{"compound": "LaFePtGe2", "space_group": "I-4m2", "system": "(001) in-plane biaxial strain of +3%", "method": "DFT-PBEsol", "density of states within about 0.2 eV of the Fermi level [states/eV per atom]": 0.785, "spin polarisation near the Fermi level [%]": -37.00, "largest spin moment on one atom [μB]": 2.323}
{"compound": "FeNiB2", "space_group": "I-4m2", "method": "vdW-DF-C09", "density of states within about 0.2 eV of the Fermi level [states/eV per atom]": 0.632, "spin polarisation near the Fermi level [%]": -45.20, "largest spin moment on one atom [μB]": 1.093}
{"compound": "NbWS2Se2", "system": "two-dimensional (2D) nanosheet, +0.5% uniaxial strain along the shortest lattice vector", "method": "DFT-PBE", "density of states within about 0.2 eV of the Fermi level [states/eV per atom]": 0.491}
{"compound": "TiRh", "space_group": "P-6m2", "system": "at the lattice parameters of TiCo", "method": "DFT-PBE", "density of states within about 0.2 eV of the Fermi level [states/eV per atom]": 1.084, "mean Fermi velocity [10⁵ m/s]": 3.082}
{"compound": "NbSSe", "space_group": "P-3m1", "method": "GFN1-xTB (tight binding)", "density of states within about 0.2 eV of the Fermi level [states/eV per atom]": 1.518}
{"compound": "MoRu", "space_group": "P4/mmm", "method": "r2SCAN+rVV10", "density of states within about 0.2 eV of the Fermi level [states/eV per atom]": 1.002, "mean Fermi velocity [10⁵ m/s]": 6.273}
{"compound": "Sn2Se3Te", "space_group": "P3m1", "system": "at the lattice parameters of Mo2Se3Te", "method": "PBE+D3(BJ)", "density of states within about 0.2 eV of the Fermi level [states/eV per atom]": 0.556}
{"compound": "face-centered cubic Ti", "method": "DFT-PBEsol", "density of states within about 0.2 eV of the Fermi level [states/eV per atom]": 1.638, "mean Fermi velocity [10⁵ m/s]": 3.576}
{"compound": "ZrHfN2", "space_group": "P4/mmm", "method": "DFT (LDA)", "density of states within about 0.2 eV of the Fermi level [states/eV per atom]": 0.300, "mean Fermi velocity [10⁵ m/s]": 10.33}
{"compound": "PbSi3C2Ge2", "space_group": "P3m1", "method": "r2SCAN+rVV10", "density of states within about 0.2 eV of the Fermi level [states/eV per atom]": 0.150}
{"compound": "CoVO4", "space_group": "Cmmm", "method": "DFT-PBE", "density of states within about 0.2 eV of the Fermi level [states/eV per atom]": 0.477}
{"compound": "L10 FePt", "space_group": "P4/mmm", "expt.": "ordered moment 2.8 μB (for Fe, by neutron diffraction, on a bulk sample)", "method": "DFT-PBE", "density of states within about 0.2 eV of the Fermi level [states/eV per atom]": 0.624, "mean Fermi velocity [10⁵ m/s]": 5.198, "spin polarisation near the Fermi level [%]": -36.26, "largest spin moment on one atom [μB]": 2.841}
{"compound": "bcc Na", "expt.": "shear modulus 2.53 GPa, Young's modulus 6.8 GPa (bcc), C11 7.3 GPa (300 K), C12 6.3 GPa", "method": "AM05", "density of states within about 0.2 eV of the Fermi level [states/eV per atom]": 0.434, "mean Fermi velocity [10⁵ m/s]": 11.34, "shear modulus (Hill average) [GPa]": 4.51, "Young's modulus (Hill average) [GPa]": 11.70, "elastic constant C11 [GPa]": 12.69, "elastic constant C12 [GPa]": 8.00}
{"compound": "TaB2", "space_group": "P6/mmm", "system": "at the lattice parameters of VB2", "method": "rSCAN", "density of states within about 0.2 eV of the Fermi level [states/eV per atom]": 0.223, "mean Fermi velocity [10⁵ m/s]": 11.64}
{"compound": "ScBN2", "space_group": "P-6m2", "system": "at the lattice parameters of AlBN2", "method": "DFT (LDA)", "remark": "doubtful", "density of states within about 0.2 eV of the Fermi level [states/eV per atom]": 0.101}
{"compound": "Nb3Mo3Al2", "space_group": "Pmm2", "system": "under uniaxial strain of +1.6% in the [100] direction, other dimensions fixed", "method": "revTPSS", "density of states within about 0.2 eV of the Fermi level [states/eV per atom]": 0.938}
{"compound": "Sr2Tl2NP", "space_group": "Pmmm", "method": "LAK", "density of states within about 0.2 eV of the Fermi level [states/eV per atom]": 0.436}
{"compound": "TaMoTe4", "space_group": "P-6m2", "system": "(0001) in-plane biaxial strain of -2.4%", "method": "r2SCAN+rVV10", "density of states within about 0.2 eV of the Fermi level [states/eV per atom]": 0.561}
{"compound": "rock-salt HfN", "system": "+1.5% biaxial strain parallel to (001), zero out-of-plane strain", "method": "rSCAN", "density of states within about 0.2 eV of the Fermi level [states/eV per atom]": 0.293, "mean Fermi velocity [10⁵ m/s]": 11.11}
{"compound": "melonite (NiTe2)", "method": "rev-vdW-DF2", "density of states within about 0.2 eV of the Fermi level [states/eV per atom]": 0.561, "mean Fermi velocity [10⁵ m/s]": 5.773, "Drude plasma energy (mean over directions) [eV]": 5.245, "Drude plasma energy (in the basal plane) [eV]": 5.346, "Drude plasma energy (along c) [eV]": 5.035, "resistivity times mean free path, ρλ (mean over directions) [10⁻¹⁶ Ω m²]": 12.40}
{"compound": "Ba2SbNbO6", "space_group": "P4/mmm", "method": "DFT-PBE", "remark": "doubtful", "density of states within about 0.2 eV of the Fermi level [states/eV per atom]": 0.171}
{"compound": "Fe2CoPt3Ni2", "space_group": "Pmm2", "system": "strained +6.75% in shear between [001] and [010]", "method": "AM05", "density of states within about 0.2 eV of the Fermi level [states/eV per atom]": 0.747, "spin polarisation near the Fermi level [%]": -47.80, "largest spin moment on one atom [μB]": 3.027}
{"compound": "YRu2P2", "space_group": "I4/mmm", "system": "under uniaxial strain of -2% in the [001] direction", "method": "LDA (VWN)", "density of states within about 0.2 eV of the Fermi level [states/eV per atom]": 0.371}
{"compound": "TaWCo6", "space_group": "P-6m2", "method": "DFT-r2SCAN", "density of states within about 0.2 eV of the Fermi level [states/eV per atom]": 0.894}
{"compound": "RuAl", "space_group": "P-6m2", "method": "rSCAN", "density of states within about 0.2 eV of the Fermi level [states/eV per atom]": 0.457, "mean Fermi velocity [10⁵ m/s]": 7.097}
{"compound": "4H hexagonal Ag", "system": "strained +1.5% in shear between [0001] and [11-20]", "method": "PBE+D3(BJ)", "remark": "doubtful: the differences between the cells may be largely numerical noise or rounding", "density of states within about 0.2 eV of the Fermi level [states/eV per atom]": 0.276}
{"compound": "AgCu4Al5", "space_group": "C2/m", "system": "under uniaxial strain of +1.2% in the [010] direction", "method": "DFT-PBEsol", "density of states within about 0.2 eV of the Fermi level [states/eV per atom]": 0.210}
{"compound": "FePtNi2", "space_group": "P-6m2", "system": "under uniaxial strain of +1.2% in the [1-100] direction", "method": "DFT-PBE", "density of states within about 0.2 eV of the Fermi level [states/eV per atom]": 1.085, "mean Fermi velocity [10⁵ m/s]": 2.897, "spin polarisation near the Fermi level [%]": -66.17, "largest spin moment on one atom [μB]": 2.727, "energy relative to the unstrained cell [meV/atom]": 1.360, "uniaxial stress, positive in tension [GPa]": 2.980}
{"compound": "PtNi4", "space_group": "R-3m", "system": "-2% biaxial strain in the (0001) plane", "method": "rVV10", "density of states within about 0.2 eV of the Fermi level [states/eV per atom]": 1.591, "spin polarisation near the Fermi level [%]": -76.35, "largest spin moment on one atom [μB]": 0.726}
{"compound": "ZrPt3Si3Ge", "space_group": "Pm", "system": "-2% biaxial strain in the (001) plane", "method": "DFT-PBEsol", "density of states within about 0.2 eV of the Fermi level [states/eV per atom]": 0.468, "energy relative to the unstrained cell [meV/atom]": 8.017, "mean in-plane stress, positive in tension [GPa]": -4.140}
{"compound": "LiAg2Sn", "space_group": "Fm-3m", "system": "at the lattice parameters of LiPd2Sn", "method": "r2SCAN+rVV10", "density of states within about 0.2 eV of the Fermi level [states/eV per atom]": 0.195, "mean Fermi velocity [10⁵ m/s]": 13.73}
{"compound": "ZrAg5Sn2", "space_group": "Pmm2", "system": "+2% biaxial strain in the (100) plane", "method": "DFT (LDA)", "density of states within about 0.2 eV of the Fermi level [states/eV per atom]": 0.437, "energy relative to the unstrained cell [meV/atom]": 7.853, "mean in-plane stress, positive in tension [GPa]": 3.173}